Calculated properties

Within DFT (PBE), Ga<sub>6</sub>AlP<sub>7</sub> [R3m, no. 160] (+3% uniaxial strain along [11-20]) is found to have an average volume per atom of 21 A^3/atom.

Within DFT (PBE), rock-salt EuO (+0.5% uniaxial strain along [111]) is found to have an average volume per atom of 16 A^3/atom. In experiments on unstrained EuO (Fm-3m), the volume is 17.01 Å³/atom (diffraction).

Within DFT (r2SCAN), Ta<sub>3</sub>VN<sub>4</sub>O<sub>4</sub> [Cm, no. 8] (+1.5% uniaxial strain along [010]) is found to have an average volume per atom of 13 A^3/atom.

PbSiGe2 [Ima2] (C2 order) was studied in DFT (PBEsol), where its average volume per atom equals 26 A^3/atom.

Within r2SCAN+rVV10, Co<sub>2</sub>GeSi [P2<sub>1</sub>, no. 4] is found to have an average volume per atom of 11 A^3/atom.

Pd<sub>2</sub>Au<sub>3</sub>Ag [C2/m, no. 12] (-0.5% biaxial strain in the (001) plane) was studied in DFT (PBEsol), where its average volume per atom equals 16 A^3/atom.

TiMo<sub>3</sub>N<sub>2</sub> [Imm2, no. 44] was studied in DFT (PBE), where its average volume per atom equals 12 A^3/atom.

α-Ca (at 4 GPa) was studied in SCAN, where its average volume per atom equals 36 A^3/atom. Experimentally, Ca (Fm-3m) at ambient pressure has a volume of 43.93 Å³/atom (298 K, diffraction).